First-principles data

Bi1 Co1 S1 (No. 31), biaxial ε∥ = +2.25%, (010) plane by SevenNet-l3i5 (machine-learned potential) (remark: without LO-TO splitting) → highest phonon wavenumber at q = 0 (without LO–TO splitting) 256 cm^-1
L12 Pd3Sn by HSE06 hybrid DFT (remark: without LO-TO splitting) → highest phonon wavenumber at q = 0 (without LO–TO splitting) 200 cm^-1
TiNbSi (P4/nmm) by PET-OMat-S (machine-learned potential) (remark: without LO-TO splitting) → highest phonon wavenumber at q = 0 (without LO–TO splitting) 365 cm^-1
Sc3 Si1 (No. 194) by r2SCAN meta-GGA (remark: without LO-TO splitting) → highest phonon wavenumber at q = 0 (without LO–TO splitting) 291 cm^-1
Br2 Li1 Rb1 (No. 71), uniaxial strain ε = -1.5% along [100] by r2SCAN meta-GGA (remark: without LO-TO splitting) → highest phonon wavenumber at q = 0 (without LO–TO splitting) 375 cm^-1
Ge3 Pt1 Sr1 (No. 107) by r2SCAN meta-GGA (remark: without LO-TO splitting) → highest phonon wavenumber at q = 0 (without LO–TO splitting) 218 cm^-1
zinc-blende InP (F-43m), +5.4% shear strain between [001] and [110] by MACE-MPA-0 (machine-learned potential) (remark: without LO-TO splitting) → highest phonon wavenumber at q = 0 (without LO–TO splitting) 289 cm^-1; vs measured: unstrained InP (zincblende, F-43m): highest zone-centre phonon = 308.2 cm⁻¹ (4.2 K, quoted from earlier work)
As2 O7 Zn2 (No. 12), cell parameters taken from Mn2As2O7 by r2SCAN meta-GGA (remark: without LO-TO splitting) → highest phonon wavenumber at q = 0 (without LO–TO splitting) 952 cm^-1
Ag3 As1 O4 (No. 218) by PET-OMAD-S (machine-learned potential) (remark: without LO-TO splitting) → highest phonon wavenumber at q = 0 (without LO–TO splitting) 730 cm^-1
Cu4 Ga1 Lu1 (No. 65) by PET-OMAD-S (machine-learned potential) (remark: without LO-TO splitting) → highest phonon wavenumber at q = 0 (without LO–TO splitting) 290 cm^-1
As5 Ga4 In1 (No. 160) by r2SCAN meta-GGA (remark: without LO-TO splitting) → highest phonon wavenumber at q = 0 (without LO–TO splitting) 275 cm^-1
CdCl2 (P-3m1) by rev-vdW-DF2 (remark: without LO-TO splitting) → highest phonon wavenumber at q = 0 (without LO–TO splitting) 220 cm^-1
Mg2GeO4 (Fd-3m), +3% uniaxial strain along [001] by r2SCAN meta-GGA (remark: without LO-TO splitting) → highest phonon wavenumber at q = 0 (without LO–TO splitting) 759 cm^-1; vs measured: unstrained Mg2GeO4 (Fd-3m): highest zone-centre phonon = 777 cm⁻¹ (powder, Raman)
chalcopyrite-type ZnSnSb2, biaxial ε∥ = +2.4%, (001) plane by DFT-LDA (remark: without LO-TO splitting) → highest phonon wavenumber at q = 0 (without LO–TO splitting) 202 cm^-1
Al1 Cu3 (No. 139), cell parameters taken from Co3Al by GGA-PBEsol (remark: without LO-TO splitting) → highest phonon wavenumber at q = 0 (without LO–TO splitting) 349 cm^-1
Cd1 Cl3 Fr1 (No. 194) by r2SCAN meta-GGA (remark: without LO-TO splitting) → highest phonon wavenumber at q = 0 (without LO–TO splitting) 248 cm^-1